tetragonal Co4Ge3Ti in I4/mmm / optB88-vdW / theoretical band gap 0.00 eV
rhombohedral Pb3Se4Zn in R-3m / PET-OMAD-S (machine-learned potential) / c44 28.47 GPa / Poisson's ratio from the Hill-averaged bulk and shear moduli 0.379 / longitudinal wave speed c_L in a polycrystal 2.964 km s⁻¹ / polycrystalline transverse sound velocity 1.307 km s⁻¹ / θ_D from elastic constants 149.1 K
tetragonal Au6NiTa in P4/mmm / r2SCAN / volume per atom 16.7 A^3/atom
rhombohedral B2Ba2MnO6 in R-3m / OFR2 (remark: not the ground state; doubtful: it includes the strain energy of another functional's geometry) / formation energy per atom -2.59 eV atom⁻¹
hexagonal AlPd2 in P63/mmc / PBEsol / c33 294.9 GPa / c44 42.00 GPa / Poisson's ratio from the Hill-averaged bulk and shear moduli 0.377 / longitudinal wave speed c_L in a polycrystal 5.140 km s⁻¹ / polycrystalline transverse sound velocity 2.288 km s⁻¹ / θ_D from elastic constants 316.9 K
CaS2C2O6F6 in R-3, -1.2% biaxial strain in the (0001) plane / r2SCAN+D3(BJ) (remark: doubtful: the pseudopotential, basis or grid may have caused an error) / strain energy per atom 0.717 meV atom⁻¹ / average in-plane normal stress (+ tensile, − compressive) -0.132 GPa
triclinic ordered Ga0.375Al0.625As in P1 / r2SCAN / total energy minus that of the Cm configuration in which 50% of pairs are unlike 0.264 meV atom⁻¹
Ga4NP2As in P3m1, on the lattice of Al4NP2As / PBEsol / theoretical band gap 0.00 eV
tetragonal InTe / BEEF-vdW / theoretical band gap 0.16 eV [observed: band gap = 0.4 eV (tetragonal TlSe-type, 77 K, scanning tunnelling spectroscopy)]
zincblende Si0.5Ge0.5 in F-43m, under uniaxial strain of +1% in the [001] direction / LDA / volume per atom 21.0 A^3/atom
In3S4 in Fd-3m, -0.5% uniaxial strain along [001] / r2SCAN / volume per atom 24.1 A^3/atom [observed: unstrained In3S4 (Fd-3m): volume = 22.02 Å³/atom (diffraction)]
Mo3Ga2 in P4/mbm, on the lattice of Mo3Al2 / r2SCAN / theoretical band gap 0.00 eV